First-principles data

When Zr3N4 (I-43d) is measured, the volume is 10.94 Å³/atom (diffraction).
Task: estimate the PET-OMAD-S (machine-learned potential) result for Zr3N4 (zirconium(IV) nitride) (C2/m, No. 12).
Answer: V/N 13 Å³ per atom